| formula | space group | system | functional | remark | result | observed |
|---|---|---|---|---|---|---|
| Si$_{3}$Ge$_{5}$ | R3m, #160 | -1.5% (0001) biaxial strain | DFT-r2SCAN | - | volume 21.2 Å³/atom | - |
| VMo$_{2}$ | P$\bar{3}$m1, #164 | - | DFT-PBEsol | - | volume 14.5 Å³/atom | - |
| MgCdMn$_{2}$Te$_{4}$ | R3m, #160 | - | DFT-PBEsol | not the ground state | ΔH$_{f}$ -0.22 eV/atom | - |
| GeSi$_{5}$C$_{2}$ | Pm, #6 | - | BEEF-vdW | doubtful: the k-mesh, or the interpolation on it, may be too coarse | N(E) within ~0.2 eV of E$_{F}$ 0.192 states/eV per atom | - |
| Ag$_{3}$In$_{2}$ | Fddd, #70 | - | DFT-r2SCAN | - | density 9.119 g/cm^3; mean nearest-neighbour (NN) spacing 2.855 angstrom; length of lattice vector a 3.147 angstrom; b-axis length 9.858 angstrom; c lattice constant 25.97 angstrom; minimum Ag–neighbor distance d$_{min}$ 2.835 angstrom | - |
| GaAl$_{3}$BAs$_{5}$ | R3m, #160 | ordered R3m structure with 7% unlike-atom pairs | DFT-HSE06 | - | calculated electronic band gap 0.93 eV | - |
| InGa$_{3}$PSb$_{3}$ | P3m1, #156 | - | rSCAN | doubtful: it includes the strain energy of another functional's geometry | ΔH$_{f}$ -0.20 eV/atom | - |
| Cu$_{2}$HgGeS$_{2}$Te$_{2}$ | Fmm2, #42 | - | PET-OMAD-S (machine-learned potential) | - | volume 23.6 Å³/atom | - |
| ZrTi2PtSi4 | Pm | -0.8% biaxial strain in the (001) plane | DFT-r2SCAN | - | N(E) within ~0.2 eV of E$_{F}$ 0.455 states/eV per atom; energy difference ΔE with respect to the unstrained lattice 1.496 meV/atom; average of the two in-plane principal stresses (tension taken as positive) -1.811 GPa | - |
| cubic BaMoO$_{3}$ | - | - | DFT-HSE06 | doubtful: it includes the strain energy of another functional's geometry | ΔH$_{f}$ -2.40 eV/atom | formation enthalpy -1228 kJ/mol, or -2.546 eV/atom (cubic perovskite, powder, 298.15 K, oxygen bomb calorimetry) |
| Nb$_{2}$CO$_{2}$ | R$\bar{3}$m, #166 | - | rev-vdW-DF2 | - | ΔH$_{f}$ -1.81 eV/atom | - |
| BaPAs | P2$_{1}$/m, #11 | - | DFT-r2SCAN | - | volume 27.7 Å³/atom | - |
| K$_{2}$Zr$_{2}$O$_{5}$ | C2/m, #12 | - | DFT-r2SCAN | - | 50th-percentile optical transition energy 8.925 eV | - |
| BiNbO$_{4}$ | C2/c, #15 | - | DFT-r2SCAN | - | m$_{h}$* (harmonic average over directions) 0.756 m_0 | - |
| V2SSe3 | Pmn21 | on the lattice of Sn2SSe3 | DFT (LDA) | - | N(E) within ~0.4 eV of E$_{F}$ 0.897 states/eV per atom; spin polarization ratio near the Fermi energy 65.31 %; largest on-site spin moment 1.355 Bohr magnetons | - |
| CdIn$_{5}$Zn$_{2}$ | I4/mmm, #139 | - | DFT-PBEsol | - | volume 22.3 Å³/atom | - |